Simulation summary

| Compound | Symmetry | Case | Method | Result | experimental value |
|---|---|---|---|---|---|
| orthorhombic AgGaTeS | Pna21, No. 33 | - | DFT (r2SCAN) | net moment 0.00 μB per atom | - |
| hexagonal Li8O(O2)3 | P-6m2, No. 187 | - | DFT (r2SCAN) | energy of formation -1.58 eV per atom | - |
| monoclinic CsAlSeS | Cc, No. 9 | - | DFT (r2SCAN) | density 3.40 g/cm³; energy above competing phases 2 meV/atom; cohesive energy 3.91 eV/atom | - |
| rhombohedral Y2Zn16In | R3m, No. 160 | - | DFT (r2SCAN) | net moment 0.00 μB per atom | - |
| rhombohedral GaSiTe | R-3m, No. 166 | - | optB86b-vdW | energy of formation -0.19 eV per atom | - |
| hexagonal Rh3Sn2Ge | P-62m, No. 189 | spin-orbit: if heavy | Ziman's formula (on r²SCAN's electron-phonon coupling, with PBEsol's spin-orbit correction) | rise of the phonon-limited resistivity with temperature at 300 K in r2SCAN, with any correction for spin-orbit coupling 0.357 % per K | - |
| cubic ordered GaSb0.75As0.25 | P-43m, No. 215 | - | r²SCAN+rVV10 | volume 26.9 Å³ per atom | - |
| rhombohedral Ag2PdO3 | R3c, No. 161 | temperature: 900, bands: hse06, carriers: electrons, doping: 19 | AMSET without the carriers' screening of phonons (r²SCAN's bands fitted to HSE06's, with spin-orbit coupling) | rate at which polar phonons scatter electrons in the pure crystal at 900 K 75.0 per ps; Seebeck coefficient with 10¹⁹ electrons per cm³ at 900 K by AMSET -546 μV/K | - |
| tetragonal silica | I-4, No. 82 | - | r²SCAN, of the electrons alone, at long wavelengths | birefringence 0.032; refractive index 1.487 | SiO2 (quartz, P3121): size of the birefringence 0.009 (amethyst quartz), refractive index 1.5442 (at 589 nm, 293 K) |
| tetragonal LiBeAs | P4/nmm, No. 129 | - | DFT (r2SCAN) | energy of formation -0.58 eV per atom | - |
| monoclinic BaWO3F2 | P21, No. 4 | - | HSE06, of the electrons alone, at long wavelengths | birefringence 0.217; refractive index 1.698 | - |
| monoclinic ScSi3C3 | C2/m, No. 12 | - | DFT (r2SCAN) | net moment 0.00 μB per atom | - |
| orthorhombic YWB4 | Pbam, No. 55 | - | DFT (r2SCAN) | free path beyond which half of the heat is carried at 300 K by the Boltzmann equation in r2SCAN 252.9 nm; share of the heat-carrying phonons' scattering that is by four-phonon collisions at 300 K by the Boltzmann equation in r2SCAN 1.5 % | - |
| monoclinic Zn2In2RhVO9 | Cm, No. 8 | - | hybrid DFT (HSE06) | highest vibration at Γ, without the longitudinal shift, in HSE06 887 cm⁻¹; scattering efficiency of the strongest Raman line above 50 cm⁻¹ in HSE06 171.9 10⁻⁹ per cm and steradian; scattering efficiency of all the Raman lines above 50 cm⁻¹, longitudinal ones aside, in HSE06 886.6 10⁻⁹ per cm and steradian; share of the strongest Raman line in the spectrum's area, in HSE06 19 %; frequency of the strongest Raman line in HSE06 887 cm⁻¹ | - |
| tetragonal PtSe | P42/m, No. 84 | temperature: 300, mass of: Se, mass: 120.0 | Boltzmann equation in r²SCAN, with Se's mass set to 120 | mean lattice thermal conductivity at 300 K by the Boltzmann equation in r2SCAN, with one element's mass changed 14.20 W/(m K); lattice thermal conductivity in its best direction at 300 K by the Boltzmann equation in r2SCAN, with one element's mass changed 15.17 W/(m K); lattice thermal conductivity in its worst direction at 300 K by the Boltzmann equation in r2SCAN, with one element's mass changed 12.25 W/(m K); ratio of the best direction's lattice thermal conductivity to the worst's at 300 K by the Boltzmann equation in r2SCAN, with one element's mass changed 1.24; mean lattice thermal conductivity with one isotope of each element at 300 K by the Boltzmann equation in r2SCAN, with one element's mass changed 14.40 W/(m K); mean width of the phonons, as a share of their frequency, at 300 K by the Boltzmann equation in r2SCAN, with one element's mass changed 0.40 % | - |
| tetragonal Ba2SrOs3Ir3B6 | I-4m2, No. 119 | gap: HSE06, wavelength: 248, period: 100, width: 27, height: 150 | r²SCAN, with independent particles | film's refractive index n at 248 nm 2.74; film's extinction coefficient k at 248 nm 1.63 | - |
| hexagonal gallium monoxide | P63/mmc, No. 194 | - | an independent-particle absorption spectrum (r²SCAN, shifted to HSE06's gap) | calculated height of the onset of absorption above the band gap 0.28 eV; birefringence at 589 nm 0.088; refractive index at 589 nm 2.28 | - |
| Tl2GaAlTe4 | I-42m | temperature: 600, bands: hse06, carriers: electrons, doping: 19 | r²SCAN's bands fitted to HSE06's (with spin-orbit coupling) | band gap of the bands used, in HSE06 with spin-orbit coupling 0.76 eV | - |
| trigonal Mg2ScAsSe2 | P3m1, No. 156 | - | DFT (r2SCAN) | calculated Kane energy of the transition across the least direct gap 1.80 eV | - |
| monoclinic KBiO2 | C2/c, No. 15 | - | DFT (r2SCAN) | shear modulus 19 GPa; Young's modulus 49 GPa | - |
| orthorhombic ordered CaSn0.5Ge0.5Te2 | Cmmm, No. 65 | - | G₀W₀@r²SCAN (with r²SCAN's spin-orbit coupling added) | calculated least direct gap by G0W0 with spin-orbit coupling 0.63 eV; calculated excess of the least direct gap over the band gap by G0W0 with spin-orbit coupling 0.00 eV | - |
| trigonal In2C3Te3 | P-3m1, No. 164 | - | hybrid DFT (HSE06) | calculated band gap 0.10 eV | - |
| monoclinic HfSe2S | P21/m, No. 11 | temperature: 300 | r²SCAN+rVV10 | lattice thermal conductivity in its best direction at 300 K by the Boltzmann equation in r2SCAN 3.76 W/(m K); mean lattice thermal conductivity with one isotope of each element at 300 K by the Boltzmann equation in r2SCAN 2.13 W/(m K); share of the heat-carrying phonons' scattering that is by four-phonon collisions at 300 K by the Boltzmann equation in r2SCAN 21.0 %; free path beyond which half of the heat is carried at 300 K by the Boltzmann equation in r2SCAN 6.0 nm | - |
| LaScPd2BiSb | P-4m2 | temperature: 300, bands: hse06 | Boltzmann transport at a constant relaxation time (r²SCAN's bands fitted to HSE06's, with spin-orbit coupling) | Seebeck coefficient without doping at 300 K 27 μV/K | - |
| monoclinic Fe4AlGe | C2/m, No. 12 | - | DFT (r2SCAN) | density 7.20 g/cm³; energy above competing phases 39 meV/atom; cohesive energy 4.46 eV/atom; states at Fermi level 0.42 per eV per atom | - |
| cubic Li3Co4Si8 | Pm-3m, No. 221 | - | DFT (PBEsol) | density 4.81 g/cm³; energy above competing phases 73 meV/atom; states at Fermi level 0.13 per eV per atom | - |
| rhombohedral LiCaPdAgSb2 | R3m, No. 160 | - | r²SCAN+rVV10 | energy of formation -0.56 eV per atom | - |
| rhombohedral Ba7Hf(BO3)6 | R-3, No. 148 | temperature: 300 | Boltzmann equation in r²SCAN | mean lattice thermal conductivity in r2SCAN at 300 K 1.11 W/(m K); lattice thermal conductivity in its worst direction at 300 K by the Boltzmann equation in r2SCAN 1.05 W/(m K); ratio of the best direction's lattice thermal conductivity to the worst's at 300 K by the Boltzmann equation in r2SCAN 1.17; mean width of the phonons, as a share of their frequency, at 300 K by the Boltzmann equation in r2SCAN 3.47 %; share of the lattice thermal conductivity that is tunnelling between modes at 300 K by the Boltzmann equation in r2SCAN 28.62 % | - |
| tetragonal ZrNb3O | P4/nmm, No. 129 | spin-orbit: if heavy | linear response in r²SCAN | electron-phonon coupling λ 0.93 | - |
| hexagonal AuBe2 | P63/mmc, No. 194 | - | DFT (r2SCAN) | net moment 0.00 μB per atom | - |
| monoclinic sodium metavanadate(111) | Cc, No. 9 | - | r²SCAN+rVV10 | surface energy 0.71 J/m² | - |
| manganochromite (manganese chromite) | - | - | r²SCAN+U | bulk modulus 187 GPa | bulk modulus 199.2 GPa (powder, synchrotron XRD in diamond-anvil cell to 9 GPa) |